Computed values

We ran HSE06 on trigonal Hg3Zn3S4Se2 [#156] and found that its calculated bandgap is 1.23 eV.
When tetragonal Nb2FePtSn2 [#122] ((100)-plane biaxial strain: +1.5%) is calculated with r2SCANh, the calculated minimum direct energy gap is 1.341 eV, the energy relative to the unstrained structure is 7.922 meV/atom and the average in-plane stress (tensile positive) is 4.454 GPa.
We ran PBEsol on cubic PdCu4Sb [#216] (P = 8 GPa) and found that its average DOS within approximately ±0.2 eV of the Fermi level is 0.376 states/eV per atom.
When rhombohedral In4Se3S [#160] is calculated with r2SCAN+D3(BJ), the lattice parameter along the a axis is 3.985 Å, the c-axis lattice parameter is 50.14 Å, the density ρ is 5.261 g/cm3, the average distance from each atom to its closest neighbor is 2.613 Å, the smallest first-neighbour distance of sulfur is 2.550 Å and the longest S–X distance (X = first-shell neighbor) is 2.550 Å.
When trigonal Ga5AlAs6 [#157] is calculated with r2SCAN, the lattice parameter along the a axis is 6.921 Å, the c-axis lattice parameter is 6.588 Å, the density ρ is 5.013 g/cm3 and the average distance from each atom to its closest neighbor is 2.452 Å.
When orthorhombic Sc4Se3SCl4 [#42] ((001)-plane biaxial strain: +1%) is calculated with rVV10, the lowest zone-center optical phonon frequency (negative if imaginary) is 79.38 cm⁻¹.
We ran SevenNet-l3i5 (machine-learned potential) on trigonal RbCdInF6 [#149] and found that its heat of formation is -2.56 eV atom⁻¹.
We ran r2SCAN on tetragonal Sn7Sb [#121] (remark: without LO-TO splitting) and found that its highest optical phonon frequency at Γ is 131 cm⁻¹.
When tetragonal CaPdCuGa2 [#119] is calculated with r2SCAN, the c-axis resistivity–mean free path product is 12.87 10⁻¹⁶ Ω m².
When tetragonal ScTi2Co3 [#123] is calculated with BLYP+SOC, the calculated bandgap is 0.00 eV.
When L12 Fe3Pt [Pm-3m] (-2.4% biaxial strain in the (110) plane) is calculated with MACE-MPA-0 (machine-learned potential), the lowest zone-center optical phonon frequency (negative if imaginary) is 131.4 cm⁻¹.
When trigonal PdIn2SnBi [#156] is calculated with PET-OMat-S (machine-learned potential), the atomic volume is 27.1 Å³ per atom.
When rhombohedral scandium aluminate [#161] is calculated with PBEsol, the bulk elastic modulus is 190 GPa. In experiments on ScAlO3 (GdFeO3-type perovskite, Pnma), the bulk modulus is 218 GPa (isothermal, from high-pressure compression).
When tetragonal TaCoAl5 [#123] is calculated with HISS, the elastic stiffness constant C33 is 292.6 GPa, the elastic stiffness constant C44 is 79.98 GPa, the Poisson's ratio from the Hill-averaged bulk and shear moduli is 0.247, the polycrystalline P-wave velocity is 6.657 km s⁻¹, the polycrystalline shear wave velocity is 3.860 km s⁻¹ and the θD from elastic constants is 518.3 K.
When orthorhombic Si4C3Ge [#25] ((001)-plane biaxial strain: +2%) is calculated with PBEsol, the atomic volume is 12.5 Å³ per atom.
When hexagonal SiSn [#186] is calculated with MS-PBEl, the atomic volume is 27.6 Å³ per atom.
When rhombohedral perovskite BiAlO3 ((11-20)-plane biaxial strain: +2.4%) is calculated with HSE06, the calculated bandgap is 4.19 eV.
We ran PET-OMAD-S (machine-learned potential) on trigonal Ge2MgS2Te [#156] and found that its atomic volume is 21.4 Å³ per atom.
When trigonal Mg5HgS2Te4 [#156] is calculated with HSE06, the calculated bandgap is 1.54 eV.
We ran PBEsol on tetragonal LaTi2Ga2 [#139] and found that its magnetic moment per atom is 0.31 Bohr magnetons per atom.
We ran r2SCAN+rVV10 on hexagonal Ba2NiZnAs2 [#187] and found that its heat of formation is -0.86 eV atom⁻¹.
When orthorhombic IrAgCu2Al4 [#35] is calculated with PBEsol, the atomic volume is 13.9 Å³ per atom.
We ran r2SCAN on rhombohedral CdHgZn2Se4 [#160] and found that its lowest zone-center optical phonon frequency (negative if imaginary) is 21.77 cm⁻¹.
We ran LDA on cubic Ni4In5Sn3 [#215] and found that its atomic volume is 18.5 Å³ per atom.
We ran SG4 on trigonal Sc2Pt3Zn [#164] and found that its average DOS within approximately ±0.2 eV of the Fermi level is 0.509 states/eV per atom.
When orthorhombic TaWTi2Si4 [#25] is calculated with PBEsol, the lowest zone-center optical phonon frequency (negative if imaginary) is 76.05 cm⁻¹.
We ran r2SCAN on tetragonal Sr2Ca2Ru4SiGe3 [#107] ((001)-plane biaxial strain: +1.6%) and found that its lowest zone-center optical phonon frequency (negative if imaginary) is 98.08 cm⁻¹.
When trigonal TiTa3C2 [#156] is calculated with PBEsol, the lowest zone-center optical phonon frequency (negative if imaginary) is 27.05 cm⁻¹.
We ran PBEsol on HSE06 bands+SOC on trigonal HfSiC2 [#156] (uniaxial [0001] strain of +0.5%) (remark: doubtful) and found that its directionally averaged electron mobility at room temperature is 600.2 cm² V⁻¹ s⁻¹ and its electron mobility μe at room temperature averaged over directions normal to the stress axis is 831.6 cm² V⁻¹ s⁻¹.
When rhombohedral CaMgPtGaO6 [#146] is calculated with PBEsol, the elastic stiffness constant C33 is 201.0 GPa, the elastic stiffness constant C44 is 70.29 GPa, the maximum zone-centre vibrational frequency of the computational cell is 698.0 cm⁻¹, the mixing enthalpy with respect to R3 Mg2PtGaO6 and R3 Ca2PtGaO6 is 39.07 meV/atom, the Poisson's ratio from the Hill-averaged bulk and shear moduli is 0.333 and the polycrystalline P-wave velocity is 6.285 km s⁻¹.
We ran PBEsol on tetragonal MnCu2Ga [#123] (remark: not the ground state) and found that its average DOS within approximately ±0.2 eV of the Fermi level is 0.582 states/eV per atom, its average Fermi velocity is 3.224 10⁵ m/s, its electron spin polarization in an energy window around EF is -49.24 %, its GH is 67.56 GPa, its Young's modulus (Voigt–Reuss–Hill average) is 176.0 GPa and its elastic stiffness constant C11 is 191.5 GPa.
We ran HSE06 on rhombohedral zinc(II) sulfide [#160] ((0001)-plane biaxial strain: +3%) and found that its atomic volume is 20.8 Å³ per atom. In experiments on unstrained ZnS (4-layer polytype, P63mc), the volume is 19.81 Å³/atom (diffraction).